As measured, SiS2 (bulk chain structure of edge-sharing tetrahedra, Ibam) has a highest zone-centre phonon of 630 cm⁻¹ (Raman).
Q: What does rev-vdW-DF2 give for CdI2-type SiS₂ (space group P3̄m1, no. 164) (remark: without LO-TO splitting)?
A: The highest optical phonon frequency at Γ is 559 cm^-1.